Simulation summary

Crystal	Space group	Theory	V/N [Å3/atom]	experiment
CsCl-type VRu	-	HSE06	13.1	volume 13.50 Å³/atom (diffraction)
Sc3Ir2Sn3	P-62m	AM05	19.3	-
tetragonal AgCu5	No. 123	WC	12.2	-
CdBe6S7	R3m	PBEsol	15.4	-